Task: estimate the DFT (LDA) result for NbMoSe₂S₂ (space group P3m1) (under uniaxial strain of -1.5% in the [11̄00] direction).
Answer: density of states within about 0.2 eV of the Fermi level 0.471 states/eV per atom

Task: estimate the RPBE result for In₂S₂Se (space group P3̄m1) (remark: doubtful: it includes the strain energy of another functional's geometry).
Answer: formation energy -0.2 eV/atom

Task: estimate the DFT-PBEsol result for CsCl-type TaW.
Answer: density of states within about 0.2 eV of the Fermi level 0.686 states/eV per atom, mean Fermi velocity 7.142 10⁵ m/s, shear modulus (Hill average) 87.44 GPa, Young's modulus (Hill average) 236.1 GPa, elastic constant C11 393.1 GPa and elastic constant C12 196.4 GPa

Q: What does revPBE give for orthorhombic tridymite (SiO₂) (space group C222₁) (+4.5% uniaxial deformation along [010], cell otherwise fixed)?
A: The electron effective mass is 0.56 m_e.
Experiment gives SiO2 (amorphous) an electron mass of 0.5 m_e (film, tunnelling effective mass, thermally grown thin oxide, Fowler-Nordheim tunnelling).

Task: estimate the DFT-PBEsol result for t-ZrO₂ (under uniaxial strain of +2.4% in the [110] direction).
Answer: lattice constant a 3.620 Å, lattice constant c 5.161 Å, density 6.054 g/cm³, mean distance to the nearest neighbour 2.084 Å, shortest distance from Zr to its first shell of neighbours 2.084 Å and longest distance from Zr to its first shell of neighbours 2.084 Å
In the lab, unstrained ZrO2 (tetragonal, P42/nmc) shows a = 5.11 Å (face-centred fluorite-type cell) and a density of 6.1 g/cm³ (high-temperature form).

Q: What does rev-vdW-DF2 give for HgPNI2 (space group Amm2) (at 2 GPa)?
A: The lattice constant a is 3.873 Å, the lattice constant b is 10.18 Å, the lattice constant c is 6.998 Å, the density is 6.008 g/cm³, the mean distance to the nearest neighbour is 2.232 Å and the shortest distance from I to its first shell of neighbours is 3.012 Å.

Q: What does DFT-PBE give for SiGe (space group I4̄m2)?
A: The formation energy is 0.3 eV/atom.

Task: estimate the DFT-PBEsol result for Na4RuIrO6 (space group C2) (at 6 GPa).
Answer: magnetic moment 0.2 μB/atom

Q: What does DFT-r2SCAN give for BaB₂CrO₆ (space group R3̄)?
A: The magnetic moment is 0.2 μB/atom.

Q: What does DFT (LDA) give for K₂NiAs₂ (space group Cmcm) (-1.2% (100) biaxial strain)?
A: The volume is 24 Å³/atom.
As measured, unstrained K2NiAs2 (Cmcm) has a volume of 26.32 Å³/atom (diffraction).

Q: What does DFT-r2SCAN give for Ba₂TiSnO₆ (space group Pmm2)?
A: The longest distance from Ti to its first shell of neighbours is 2.039 Å.

Q: What does DFT-PBEsol give for MgZn₄O₅ (space group I4̄m2)?
A: The electron effective mass is 0.18 m_e.

Task: estimate the HSEsol result for HfVTe₄ (space group P2/m).
Answer: largest spin moment on one atom 1.876 μB

Task: estimate the DFT-PBEsol result for Bi₃AsSeTe₅ (space group Cm) (lattice fixed to that of Bi₃SbSeTe₅).
Answer: calculated smallest direct gap 0.239 eV

Task: estimate the PBE+D3(BJ) result for SbScSe₂Te (space group R3m).
Answer: hole mass (harmonic mean over directions) 0.501 m_e

Task: estimate the EAM (force field) result for FeCoNi2 (space group F-43m).
Answer: elastic constant C11 133.4 GPa, elastic constant C12 139.4 GPa and elastic constant C44 109.1 GPa

Task: estimate the DFT-PBEsol result for W₃MoO₁₂ (space group P4) (-3% biaxial strain in (100), no Poisson relaxation).
Answer: mean distance to the nearest neighbour 1.817 Å, shortest distance from Mo to its first shell of neighbours 1.733 Å and longest distance from Mo to its first shell of neighbours 1.893 Å

Q: What does DFT-PBEsol give for L12 AuCu3 (space group Pm-3m) (-0.8% biaxial strain in the (001) plane) (remark: doubtful)?
A: The mean Fermi velocity is 8.202 10⁵ m/s.

Q: What does MACE-MPA-0 (machine-learned potential) give for rutile TiO2 (space group P42/mnm) (+2% uniaxial strain along [001])?
A: The lowest optical phonon at the zone centre (negative if imaginary) is -159.2 cm⁻¹.

Task: estimate the HSE06@PBE result for GaAl3Se6 (space group Cm).
Answer: calculated band gap 1.7 eV

Task: estimate the DFT-r2SCAN result for In₂TeS (space group Fmmm) (under uniaxial strain of +1.6% in the [001] direction).
Answer: longest distance from S to its first shell of neighbours 2.507 Å and mean transverse strain -0.330 %

Q: What does PET-OMAD-S+D3(BJ) (machine-learned potential) give for Mg₃Se₂Te (space group P6₃mc)?
A: The formation energy is -1.0 eV/atom.

Q: What does DFT-PBE give for SiPb (space group F4̄3m)?
A: The density of states within about 0.2 eV of the Fermi level is 0.092 states/eV per atom.

Q: What does PET-MAD-S 1.6 (machine-learned potential) give for In₅P₂Sb₃ (space group Imm2) (under uniaxial strain of +2% in the [010] direction)?
A: The volume is 31 Å³/atom.